Simulation summary

| Formula | Symmetry | Case | Functional | Remark | Result | lab value |
|---|---|---|---|---|---|---|
| zincblende MgSe | - | - | r2SCAN | - | unit-cell edge length a 5.939 Å; calculated density 3.275 g/cm^3; mean nearest-neighbor separation 2.572 Å; avg. distance from Se to its 4 NNs 2.572 Å | MgSe (rock salt, Fm-3m): density = 4.21 g/cm³ |
| tetragonal In2Ga5As7 | I-4m2, No. 119 | - | r2SCAN | - | electron effective mass m* 0.04 m_e | - |
| orthorhombic BaMnO2 | Cmcm, No. 63 | - | r2SCAN | - | calculated density 5.514 g/cm^3; mean nearest-neighbor separation 2.112 Å; unit-cell edge length a 3.979 Å; cell parameter along the b axis 16.90 Å; lattice parameter c 4.017 Å; mean distance d_avg of the 4 nearest atoms from the Mn site 1.967 Å | - |
| hexagonal CaAg2Sn3 | P6/mmm, No. 191 | at the lattice parameters of BaAg2Sn3 | HSEsol | - | average DOS within approximately ±0.2 eV of the Fermi level 0.262 states/eV per atom | - |
| tetragonal SrMgPdGe2 | I-4m2, No. 119 | [100]–[001] shear strain: +3% | SCAN | - | average DOS within approximately ±0.2 eV of the Fermi level 0.321 states/eV per atom | - |
| cubic ordered Mg0.75Hg0.25Te | P-43m, No. 215 | uniaxial ε_[001] = +3%, ε_⊥ = 0 | AM05 | without LO-TO splitting | highest phonon wavenumber at q = 0 (without LO–TO splitting) 268 cm-1 | - |
| Ag2CdSiS4 | I-42m | - | LDA | - | calculated band gap E_g 0.74 eV | Ag2CdSiS4 (Pmn21): band gap = 2.56 eV (powder, diffuse reflectance) |
| Mg3CdO4 | Pmmm | on the lattice of Mg3ZnO4 | DD-r2SCANH | - | calculated smallest valence-to-conduction band gap at the same k-point 6.614 eV | - |
| tetragonal AlB2As3 | I-4m2, No. 119 | - | PBEsol | - | calculated smallest valence-to-conduction band gap at the same k-point 0.552 eV | - |
| tetragonal SrCa2Al | P4mm, No. 99 | - | HSE06 | - | average DOS within approximately ±0.2 eV of the Fermi level 0.725 states/eV per atom; ⟨v_F⟩ 3.632 10⁵ m/s | - |
| trigonal Hf2Zr2CN3 | P-3m1, No. 164 | - | SevenNet-0 (machine-learned potential) | - | atomic volume 12.2 A^3/atom | - |
| Ca3Cd2Cu2As4 | P-3m1 | -2.25% biaxial strain in the (11-20) plane, other dimensions held | HISS | - | calculated smallest valence-to-conduction band gap at the same k-point 1.445 eV; E_strained − E_unstrained 10.43 meV atom⁻¹; mean in-plane normal stress in the tension-positive convention -3.592 GPa | - |